ScAlCO (R-3m): calculated and measured properties

Lattice constant c. Calculations give 30.11 Å with DFT-r2SCAN and 30.03 Å with DFT-HSE06. In the lab it is 30.116 Å (293 K, diffraction).

Volume. Calculations give 11.79 Å³/atom with SevenNet-0 (machine-learned potential), 11.71 Å³/atom with rev-vdW-DF2, 11.55 Å³/atom with r²SCANh, 11.55 Å³/atom with DFT-HSE06, 11.8 Å³/atom with SevenNet-l3i5 (machine-learned potential), 11.6 Å³/atom with DFT-r2SCAN, 11.69 Å³/atom with MACE-MPA-0 (machine-learned potential), 11.51 Å³/atom with r²SCAN+D4, 11.84 Å³/atom with SOGGA11, 11.55 Å³/atom with r²SCAN+rVV10, 11.54 Å³/atom with PBE0, 11.49 Å³/atom with DFT-PBEsol, 11.63 Å³/atom with optB86b-vdW and 11.2 Å³/atom with DFT (LDA). Measurements give 11.55 Å³/atom (293 K, diffraction).

Lattice constant a. Calculations give 3.265 Å with DFT-HSE06 and 3.274 Å with DFT-r2SCAN. Experiment gives 3.26 Å (293 K, X-ray diffraction).